{"compound": "SrNb2O6", "space_group": "C2/m", "method": "r²SCAN", "orientationally averaged electronic relative permittivity ε_r,∞": 3.850, "polarization-averaged long-wavelength refractive index": 1.962}
{"compound": "As2TeSeCl2", "space_group": "P-1", "method": "r2SCAN+D3(BJ)", "remark": "doubtful", "orientationally averaged electronic relative permittivity ε_r,∞": 8.443, "polarization-averaged long-wavelength refractive index": 2.906}
{"compound": "B2PAs", "space_group": "I-42d", "system": "-4.5% uniaxial strain along [110], other dimensions held", "method": "GGA-PBEsol", "remark": "doubtful", "orientationally averaged electronic relative permittivity ε_r,∞": 9.700, "polarization-averaged long-wavelength refractive index": 3.115}
{"compound": "TlTeS", "space_group": "P1", "system": "+0.75% biaxial strain in the (001) plane", "method": "GGA-PBEsol", "remark": "doubtful", "orientationally averaged electronic relative permittivity ε_r,∞": 18.19, "polarization-averaged long-wavelength refractive index": 4.265}
{"compound": "cubic SrHfO3", "system": "at 10 GPa", "method": "HLE16", "orientationally averaged electronic relative permittivity ε_r,∞": 3.983, "polarization-averaged long-wavelength refractive index": 1.996, "birefringence (n_e − n_o)": 0.000}
{"compound": "CsRb2KS2", "space_group": "P-4m2", "method": "BLYP", "orientationally averaged electronic relative permittivity ε_r,∞": 3.180, "polarization-averaged long-wavelength refractive index": 1.783, "birefringence (n_e − n_o)": 0.001}
{"compound": "lithium niobate-type MgTiO3", "system": "+1% uniaxial strain along [11-20]", "method": "r2SCAN+D3(BJ)-ATM", "orientationally averaged electronic relative permittivity ε_r,∞": 4.695, "polarization-averaged long-wavelength refractive index": 2.167, "measured": "unstrained MgTiO3 (geikielite (hexagonal), R-3): refractive index = 2.19 (mean index)"}
{"compound": "KTaO3", "space_group": "R-3", "method": "r²SCAN", "orientationally averaged electronic relative permittivity ε_r,∞": 3.351, "polarization-averaged long-wavelength refractive index": 1.831, "birefringence (n_e − n_o)": -0.250, "measured": "KTaO3 (Pm-3m): electronic permittivity = 4.3 (single crystal, infrared reflectivity), refractive index = 2.152 (single crystal, refractive index at 1539 nm)"}
{"compound": "HfThCl8", "space_group": "I-4m2", "system": "+1.5% biaxial strain in the (110) plane, other dimensions held", "method": "GAM", "orientationally averaged electronic relative permittivity ε_r,∞": 3.900, "polarization-averaged long-wavelength refractive index": 1.975}
{"compound": "Mg3HfZrTiN6", "space_group": "C2", "method": "LDA", "orientationally averaged electronic relative permittivity ε_r,∞": 9.657, "polarization-averaged long-wavelength refractive index": 3.108}
{"compound": "Li3Cl2At", "space_group": "Imm2", "system": "-1.2% biaxial strain in the (001) plane", "method": "r2SCAN+D3(BJ)", "orientationally averaged electronic relative permittivity ε_r,∞": 2.904, "polarization-averaged long-wavelength refractive index": 1.704}
{"compound": "KAgF2", "space_group": "P6_3/mmc", "system": "+3% biaxial strain in the (11-20) plane", "method": "r²SCAN", "orientationally averaged electronic relative permittivity ε_r,∞": 2.546, "polarization-averaged long-wavelength refractive index": 1.595}
{"compound": "In4AlP4As", "space_group": "Imm2", "method": "GGA-PBEsol", "remark": "doubtful", "orientationally averaged electronic relative permittivity ε_r,∞": 11.07, "polarization-averaged long-wavelength refractive index": 3.327}
{"compound": "GaPOSe3", "space_group": "P1", "method": "r2SCAN+D3(BJ)", "orientationally averaged electronic relative permittivity ε_r,∞": 5.285, "polarization-averaged long-wavelength refractive index": 2.299}
{"compound": "BaSr2CaSe4", "space_group": "P2/m", "method": "GGA-PBEsol", "orientationally averaged electronic relative permittivity ε_r,∞": 5.572, "polarization-averaged long-wavelength refractive index": 2.361}
{"compound": "KNaS", "space_group": "P4/nmm", "method": "GGA-PBEsol", "orientationally averaged electronic relative permittivity ε_r,∞": 3.593, "polarization-averaged long-wavelength refractive index": 1.895, "birefringence (n_e − n_o)": 0.004}
{"compound": "CsRb3AuBr3", "space_group": "Amm2", "method": "GGA-PBEsol", "orientationally averaged electronic relative permittivity ε_r,∞": 2.887, "polarization-averaged long-wavelength refractive index": 1.699}
{"compound": "NaAlTe2", "space_group": "I4/mcm", "method": "r²SCAN", "orientationally averaged electronic relative permittivity ε_r,∞": 6.437, "polarization-averaged long-wavelength refractive index": 2.537}
{"compound": "Ba4N2HBr", "space_group": "R-3m", "system": "+1.5% biaxial strain in the (0001) plane, other dimensions held", "method": "GGA-PBEsol", "remark": "doubtful", "orientationally averaged electronic relative permittivity ε_r,∞": 6.155, "polarization-averaged long-wavelength refractive index": 2.481}
{"compound": "MgAg2SiTe4", "space_group": "I-42m", "method": "GGA-PBEsol", "remark": "doubtful", "orientationally averaged electronic relative permittivity ε_r,∞": 9.947, "orientation-averaged phonon thermal conductivity at 300 K [W/(m·K)]": 1.247, "κ_ph(300 K) perpendicular to the c axis [W/(m·K)]": 1.350, "c-axis phonon thermal conductivity κ_ph at T = 300 K [W/(m·K)]": 1.042, "directionally averaged lattice thermal conductivity at 300 K without isotope scattering [W/(m·K)]": 1.265, "polarization-averaged long-wavelength refractive index": 3.154}
{"compound": "Ba2MgMoO6", "space_group": "Fm-3m", "method": "AM05", "orientationally averaged electronic relative permittivity ε_r,∞": 4.902, "polarization-averaged long-wavelength refractive index": 2.214, "birefringence (n_e − n_o)": 0.000}
{"compound": "NaScTe2", "space_group": "P6_3/mmc", "method": "LDA", "remark": "doubtful", "orientationally averaged electronic relative permittivity ε_r,∞": 10.45, "polarization-averaged long-wavelength refractive index": 3.232}
{"compound": "Ti3Si4C7", "space_group": "R3m", "system": "+2% biaxial strain in the (10-10) plane, other dimensions held", "method": "GGA-PBEsol", "remark": "doubtful", "orientationally averaged electronic relative permittivity ε_r,∞": 12.85, "polarization-averaged long-wavelength refractive index": 3.584}
{"compound": "Be2Mg2Se3Te", "space_group": "R3m", "system": "+2% uniaxial strain along [1-100]", "method": "GGA-PBEsol", "remark": "doubtful", "orientationally averaged electronic relative permittivity ε_r,∞": 5.908, "polarization-averaged long-wavelength refractive index": 2.431}
{"compound": "SnPt3O8", "space_group": "C2/m", "method": "GGA-PBEsol", "remark": "doubtful", "orientationally averaged electronic relative permittivity ε_r,∞": 12.12, "polarization-averaged long-wavelength refractive index": 3.482}
{"compound": "SrSnS2", "space_group": "P21/m", "method": "GGA-PBEsol", "remark": "doubtful", "orientationally averaged electronic relative permittivity ε_r,∞": 12.13, "polarization-averaged long-wavelength refractive index": 3.483}
{"compound": "CsScS2", "space_group": "R3m", "method": "r²SCAN", "orientationally averaged electronic relative permittivity ε_r,∞": 5.295, "polarization-averaged long-wavelength refractive index": 2.301, "birefringence (n_e − n_o)": -0.188}
{"compound": "K4CaSnSe2Te2", "space_group": "Pm", "system": "on the lattice of K4SnPbSe2Te2", "method": "GGA-PBEsol", "remark": "doubtful", "orientationally averaged electronic relative permittivity ε_r,∞": 4.636, "polarization-averaged long-wavelength refractive index": 2.153}
{"compound": "AgInI4", "space_group": "I-4", "system": "at 3 GPa", "method": "GGA-PBEsol", "remark": "doubtful", "orientationally averaged electronic relative permittivity ε_r,∞": 6.213, "polarization-averaged long-wavelength refractive index": 2.493}
{"compound": "Li4BaN2", "space_group": "I4_1/amd", "method": "GGA-PBEsol", "remark": "doubtful", "orientationally averaged electronic relative permittivity ε_r,∞": 7.146, "orientation-averaged phonon thermal conductivity at 300 K [W/(m·K)]": 7.369, "κ_ph(300 K) perpendicular to the c axis [W/(m·K)]": 9.635, "c-axis phonon thermal conductivity κ_ph at T = 300 K [W/(m·K)]": 2.835, "directionally averaged lattice thermal conductivity at 300 K without isotope scattering [W/(m·K)]": 7.537, "polarization-averaged long-wavelength refractive index": 2.673}
{"compound": "BeCd3O4", "space_group": "I-42m", "system": "on the lattice of BeZn3O4", "method": "r²SCAN", "remark": "doubtful", "orientationally averaged electronic relative permittivity ε_r,∞": 4.869, "polarization-averaged long-wavelength refractive index": 2.207}
{"compound": "SbGaS3", "space_group": "R3c", "method": "r²SCAN", "remark": "doubtful", "orientationally averaged electronic relative permittivity ε_r,∞": 10.81, "polarization-averaged long-wavelength refractive index": 3.288}